Simulation summary

crystal	symmetry	case	method	remark	result	observed
Cu6 Ga1 Sb1	Pmm2, orthorhombic	+6.75% [001]/[100] shear strain	AM05	-	near-Fermi-level density of states (DOS, window half-width ≈ 0.2 eV) 0.266 states/eV per atom; strain energy per atom 10.40 meV atom⁻¹; shear stress component 3.759 GPa	-
Al1 Cu4 Y5	P4/mmm, tetragonal	constrained to the Sc<sub>5</sub>Cu<sub>4</sub>Al lattice	r2SCAN	-	near-Fermi-level density of states (DOS, window half-width ≈ 0.2 eV) 0.458 states/eV per atom; shear modulus (VRH average) 52.62 GPa; VRH-averaged elastic modulus E 141.2 GPa; C<sub>11</sub> 190.3 GPa; C<sub>12</sub> 124.8 GPa; C<sub>13</sub> 129.7 GPa	-
Al4 As1 N2 Sb1	Pmm2, orthorhombic	under biaxial strain of -2% in the (100) plane	PBEsol	-	near-Fermi-level density of states (DOS, window half-width ≈ 0.2 eV) 0.262 states/eV per atom	-
Fe2 Ge4 La3	C2/m, monoclinic	+3.6% [100]/[010] shear strain	PBEsol	-	near-Fermi-level density of states (DOS, window half-width ≈ 0.2 eV) 0.859 states/eV per atom; electron spin polarization in an energy window around E<sub>F</sub> -11.55 %; largest atomic spin magnetic moment 0.356 μB; strain energy per atom 5.619 meV atom⁻¹; shear stress component 2.393 GPa	-
N1 Zn1	F-43m, cubic	-	PBEsol	-	near-Fermi-level density of states (DOS, window half-width ≈ 0.2 eV) 0.754 states/eV per atom; average Fermi velocity 4.648 10⁵ m/s	-
Pb3 Pt2	P-3m1, trigonal	-	LDA	-	near-Fermi-level density of states (DOS, window half-width ≈ 0.2 eV) 0.432 states/eV per atom; shear modulus (VRH average) 16.28 GPa; VRH-averaged elastic modulus E 46.05 GPa; C<sub>11</sub> 112.6 GPa; C<sub>12</sub> 84.23 GPa; C<sub>13</sub> 80.45 GPa	-
MoCo	R-3m	-	r2SCAN+SOC	not the ground state	near-Fermi-level density of states (DOS, window half-width ≈ 0.2 eV) 0.823 states/eV per atom; largest atomic spin magnetic moment 1.700 μB; maximum magnitude of the site-projected orbital moment 0.079 μB	-
Mo1 Re1 Se4	P-6m2, hexagonal	-	vdW-DF-cx	-	near-Fermi-level density of states (DOS, window half-width ≈ 0.2 eV) 0.582 states/eV per atom; electron spin polarization in an energy window around E<sub>F</sub> 10.27 %; largest atomic spin magnetic moment 0.319 μB	-
Au1 Ba1 P1	P-6m2, hexagonal	+1.5% uniaxial deformation along [0001]	HSE06	-	near-Fermi-level density of states (DOS, window half-width ≈ 0.2 eV) 0.063 states/eV per atom	-
Co1 Ni1	Pmma, orthorhombic	under an applied pressure of 20 GPa	HSE06	-	near-Fermi-level density of states (DOS, window half-width ≈ 0.2 eV) 0.392 states/eV per atom; electron spin polarization in an energy window around E<sub>F</sub> -48.36 %; largest atomic spin magnetic moment 2.152 μB	Co1 Ni1 (alloy, Fm-3m) at ambient pressure: ordered moment 1.8 μB (for Co, neutron diffuse scattering)
C3 Nb2 Ru2	C2/m, monoclinic	-	r2SCAN	-	near-Fermi-level density of states (DOS, window half-width ≈ 0.2 eV) 0.352 states/eV per atom	-
Ag2 Pd1 Se1	Cmcm, orthorhombic	under biaxial strain of -1.5% in the (001) plane	LDA	-	near-Fermi-level density of states (DOS, window half-width ≈ 0.2 eV) 0.136 states/eV per atom	-
ordered V<sub>2</sub>In<sub>0.5</sub>Al<sub>0.5</sub>C	P-6m2, hexagonal	-	SOGGA	-	near-Fermi-level density of states (DOS, window half-width ≈ 0.2 eV) 0.583 states/eV per atom	-
Mn1 Pd3 Ti4	P4/mmm, tetragonal	-	LDA	-	near-Fermi-level density of states (DOS, window half-width ≈ 0.2 eV) 0.990 states/eV per atom	-
NbS	P-6m2	+2.25% biaxial strain in the (0001) plane	PBEsol	-	near-Fermi-level density of states (DOS, window half-width ≈ 0.2 eV) 0.633 states/eV per atom; average Fermi velocity 5.474 10⁵ m/s; strain energy per atom 14.81 meV atom⁻¹; mean in-plane stress (negative in compression) 6.740 GPa	-
Al4 Co1 Ir5	P4/mmm, tetragonal	under an applied pressure of 10 GPa	PBEsol	-	near-Fermi-level density of states (DOS, window half-width ≈ 0.2 eV) 0.505 states/eV per atom; electron spin polarization in an energy window around E<sub>F</sub> -58.10 %; largest atomic spin magnetic moment 1.915 μB	-